First-principles data

Compound & Space group & Case & Functional & Remark & Result & expt. \\
\hline
GaHf6N3 & P21/m & - & r2SCAN & - & density 12.85 g/cm^3; energy above the convex hull of competing phases 104 meV atom⁻¹; cohesive energy per atom 6.80 eV atom⁻¹; DOS at E_F 0.44 per eV per atom & - \\
Cu₂HfGa(101̄1) slab & P6₃/mmc & - & r2SCAN & perhaps lowered by a distortion & surface energy γ 2.04 J m-2 & - \\
HgSn2As2 & R-3m & (0001) surface & r2SCAN+rVV10 & - & surface energy γ 0.33 J m-2 & - \\
Hf3ZrN2 & P63/mmc & neutral N vacancy & r2SCAN & - & total magnetic moment change ΔM upon vacancy formation 0.00 μ_B & - \\
Cs₂PrF₅ & Pnma & - & r2SCAN+rVV10 & - & density 4.98 g/cm^3; energy above the convex hull of competing phases 9 meV atom⁻¹ & - \\
Y₂(CN₂)₃ & R3̄c & - & HSE06 & - & theoretical E_g (direct) 5.34 eV; density 2.77 g/cm^3; energy above the convex hull of competing phases -177 meV atom⁻¹ & - \\
Hf2TcGa2 & Pbam & - & r2SCAN & - & magnetization M 0.00 μB per atom & - \\
pseudobrookite Sc₂TiO₅ & - & - & r2SCAN+rVV10 & - & cell volume per atom 12.4 Å3/atom & - \\
PtCuIn4 & P4/mmm & - & r2SCAN & - & E_f -0.34 eV atom⁻¹ & - \\
Mg₈Sn₈Sb₁₅As & C2 & - & HSEsol & - & theoretical band gap E_g 1.02 eV & - \\
ThZn3Ga & I4mm & - & r2SCAN & - & E_f -0.45 eV atom⁻¹ & - \\
Sc5As4Se & Immm & - & r2SCAN+rVV10 & - & E_f -1.70 eV atom⁻¹ & - \\
LuRu3B2 & P6/mmm & (10-10) surface & r2SCAN & - & surface energy γ 2.34 J m-2 & - \\
ZnBeO2 & Pna21 & - & DD-r2SCANH with spin-orbit coupling & - & theoretical band gap E_g 6.19 eV & - \\
NbHTe₂ & R3m & - & optB86b-vdW & - & density 7.13 g/cm^3; energy above the convex hull of competing phases -132 meV atom⁻¹ & - \\
Cs₃AlTe₃ & P2₁/c & - & r2SCAN & - & cell volume per atom 46.6 Å3/atom & volume 44.95 Å³/atom (293 K, diffraction) \\
BaAgAs & P6₃/mmc & - & r2SCAN & - & density 6.33 g/cm^3; energy above the convex hull of competing phases -77 meV atom⁻¹ & - \\
half-Heusler ScPdBi & F-43m & (100) surface & r2SCAN+rVV10 & may be polar & surface energy γ 1.40 J m-2 & - \\
W₅Ge₃(001) slab & I4/mcm & - & r2SCAN & - & vacuum work function 4.51 eV & - \\
GeAs₄Te₇ & P3̄m1 & - & r2SCAN+D4 & - & cell volume per atom 28.0 Å3/atom & - \\
Pb₇Ti₈SiO₂₄ & Cm & - & r2SCAN & - & incompressibility 69 GPa & - \\
LaSiBO₅ & P3₁ & - & r2SCAN & - & cell volume per atom 11.5 Å3/atom & volume 11.33 Å³/atom (diffraction) \\
BiMnVO₅(102̄) slab & P1̄ & - & r2SCAN+U & - & surface energy γ 0.58 J m-2 & - \\
Sr₂GeSe₄ & Ama2 & - & DD-r2SCANH with spin-orbit coupling & - & DD-r²SCANH direct–fundamental gap difference E_g,dir − E_g 0.08 eV & - \\
AuGeI5 & C2/c & - & r2SCAN+rVV10 & - & density 5.02 g/cm^3; energy above the convex hull of competing phases 40 meV atom⁻¹; cohesive energy per atom 2.34 eV atom⁻¹ & - \\
CaMgZnN2 & P3m1 & - & HSE06 & - & E_f -0.63 eV atom⁻¹ & - \\
HgZn₂₆O₂₇ & F4̄3m & - & HSE06 & - & E_f -1.47 eV atom⁻¹ & - \\
Mn₂Ni & I4/mmm & elements: metals & r2SCAN & - & E_form of the lowest-energy stoichiometric antisite pair 0.80 eV & - \\
Co2AsTe2 & P63/mmc & - & r2SCAN+rVV10 & - & cell volume per atom 18.9 Å3/atom & - \\
Ag₂CdSiTe₂Se₂ & C2 & - & HSE06 & - & theoretical E_g (direct) 1.59 eV & - \\
cementite-type Co₃C & - & - & r2SCAN & - & min. plasma freq. over all directions 3.20 eV; intraband plasma frequency maximised over crystal directions 3.46 eV; ω_p,a 3.27 eV; plasma frequency along the b axis 3.46 eV; plasma frequency along the c axis 3.20 eV; rms electron velocity at the Fermi level 2.14 10⁵ m/s & - \\
Ba3Lu2O6 & I4/mmm & - & DD-RSH-CAM with spin-orbit coupling & - & theoretical DD-RSH-CAM minimum direct gap minus fundamental gap 0.00 eV & - \\